Q: What does PBE give for orthorhombic In₅P₂As₃ (No. 44) (remark: without LO-TO splitting)?
A: The highest zone-center phonon is 302 cm⁻¹.

Task: estimate the MACE-MPA-0 (machine-learned potential) result for HgSnS2 (P4/mmm) (remark: without LO-TO splitting).
Answer: highest zone-center phonon 158 cm⁻¹

Q: What does PBE give for 2H-AgGaO₂ (No. 194) (under biaxial strain of -2.4% in the (0001) plane) (remark: without LO-TO splitting)?
A: The highest zone-center phonon is 665 cm⁻¹.
Experimentally, unstrained AgGaO2 (3-layer polytype, R-3m) has a highest zone-centre phonon of 674 cm⁻¹ (powder, Raman).

Task: estimate the MACE-MPA-0 (machine-learned potential) result for tetragonal Pb₂TiSnO₆ (No. 123) (remark: without LO-TO splitting).
Answer: highest zone-center phonon 704 cm⁻¹

Task: estimate the PBEsol result for VO2 (Fm-3m) (remark: without LO-TO splitting).
Answer: highest zone-center phonon 572 cm⁻¹
Experimentally, VO2 (low-temperature phase, P21/c) has a highest zone-centre phonon of 710 cm⁻¹ (infrared-active, E perpendicular to a_m, infrared spectroscopy).

Q: What does PBE give for LaSc2S4Br (P4/mmm) (remark: without LO-TO splitting)?
A: The highest zone-center phonon is 300 cm⁻¹.

Task: estimate the PBEsol result for monoclinic K₂BiSbS₄ (No. 12) (remark: without LO-TO splitting).
Answer: highest zone-center phonon 253 cm⁻¹

Task: estimate the r2SCAN result for zinc-blende ZnO (remark: doubtful; without LO-TO splitting).
Answer: highest zone-center phonon 399 cm⁻¹
Measurements on ZnO (P63mc) find a highest zone-centre phonon of 552 cm⁻¹ (the silent B1 mode, at 10 K, by inelastic neutron scattering, on a single crystal).

Task: estimate the PBE result for trigonal In₄PAsSb₂ (No. 156) (remark: without LO-TO splitting).
Answer: highest zone-center phonon 286 cm⁻¹

Q: What does PET-MAD-S 1.6 (machine-learned potential) give for SnSiGe2O8 (P2/m) (+2.25% shear strain between [001] and [010]) (remark: without LO-TO splitting)?
A: The highest zone-center phonon is 873 cm⁻¹.

Task: estimate the PET-OMat-S (machine-learned potential) result for tetragonal HgZnTe₂ (No. 115) (uniaxially strained by -1.5% along [001]) (remark: without LO-TO splitting).
Answer: highest zone-center phonon 159 cm⁻¹

Q: What does MACE-MPA-0 (machine-learned potential) give for tetragonal KLaRu₂S₆ (No. 123) (remark: without LO-TO splitting)?
A: The highest zone-center phonon is 499 cm⁻¹.

Q: What does PBEsol give for tetragonal GeSiO₄ (No. 113) (uniaxially strained by +1% along [001]) (remark: without LO-TO splitting)?
A: The highest zone-center phonon is 871 cm⁻¹.

Task: estimate the PBE result for tetragonal CuO (No. 131) (uniaxially strained by +1.2% along [001]) (remark: without LO-TO splitting).
Answer: highest zone-center phonon 506 cm⁻¹
In the lab, unstrained CuO (monoclinic tenorite, C2/c) shows a highest zone-centre phonon of 633.5 cm⁻¹ (powder, in situ Raman).

Q: What does PBE give for tetragonal BaO₂ (No. 139) (ε_biax = +2% in the (110) plane, all other strains zero) (remark: without LO-TO splitting)?
A: The highest zone-center phonon is 867 cm⁻¹.
When unstrained BaO2 (I4/mmm) is measured, the highest zone-centre phonon is 843 cm⁻¹ (powder, Raman).

Task: estimate the PBE result for orthorhombic In₆P₅As (No. 21) (ε_biax = -2.4% in the (001) plane, all other strains zero) (remark: without LO-TO splitting).
Answer: highest zone-center phonon 336 cm⁻¹